Compound	Space group	Functional	Remark	Formation enthalpy [eV atom⁻¹]	lab value
monoclinic ordered PtS0.5Se1.5	P21/m, monoclinic	PBE	doubtful: it includes the strain energy of another functional's geometry	-0.3	-
tetragonal ordered Ga0.5Sc0.5N	P4/mmm, tetragonal	RPBE	-	-0.7	-
rhombohedral K2TaNbO6	R3m, rhombohedral	PBEsol	-	-2.7	-
ZrSi2C3	I-4m2	PBE	doubtful: it includes the strain energy of another functional's geometry	0.0	-
rhombohedral PbTiO3	R32, rhombohedral	MACE-MPA-0 (machine-learned potential)	-	-2.3	PbTiO3 (tetragonal, P4mm): formation enthalpy -1145.2 kJ/mol (298 K)
tetragonal Pt2CuIn	P4/mmm, tetragonal	PBEsol	-	-0.4	-
monoclinic ordered Mg0.25Zn0.75Te	Pm, monoclinic	PBEsol	-	-0.5	-
orthorhombic TiWSi4	Amm2, orthorhombic	MACE-MPA-0 (machine-learned potential)	doubtful: it relaxed to a cell whose proportions differ from the given one's by over 8%	-0.3	-
trigonal ScInGaN3	P3m1, trigonal	PBE	-	-0.5	-
tetragonal CuSbF2Br2	P4mm, tetragonal	LDA	-	-1.3	-
GeO2	I-4m2	RPBE	doubtful: it includes the strain energy of another functional's geometry	-1.5	GeO2 (phase not stated): formation enthalpy -128.6 kcal/mol (298 K)
hexagonal Zr3Al3C5	P63/mmc, hexagonal	PBE	doubtful: it includes the strain energy of another functional's geometry	-0.6	-
LiTaO3	P4/mbm	PBE	-	-2.6	LiTaO3 (rhombohedral, R3c): formation enthalpy -1416 kJ/mol (powder, 298 K, oxide melt solution calorimetry with thermochemical cycle)
monoclinic Ru2BSb	P21, monoclinic	RPBE	-	0.2	-
hexagonal TaP	P-6m2, hexagonal	PET-OMat-S (machine-learned potential)	-	-0.9	-
HfTi	C2	PET-OMAD-S (machine-learned potential)	-	0.0	-
trigonal Bi2MnGeTe5	P3m1, trigonal	r2SCAN	doubtful: it includes the strain energy of another functional's geometry	-0.2	-
trigonal ScGe2SbTe5	P3m1, trigonal	rVV10	-	-0.4	-
trigonal PdAu6AgIn2	P3m1, trigonal	PBE	-	-0.1	-
Hf2NS	P4/mmm	PBE	-	-1.1	-
trigonal Ga4TeSe2S	P3m1, trigonal	LDA	-	-0.5	-
trigonal Ge2Al2Te5	P-3m1, trigonal	r2SCAN+rVV10	doubtful: it includes the strain energy of another functional's geometry	-0.2	-
hexagonal ordered Rb0.5Na1.5O	P6/mmm, hexagonal	LDA	doubtful: it includes the strain energy of another functional's geometry	-1.1	-
monoclinic Mo6C5	C2/m, monoclinic	LDA	-	0.0	-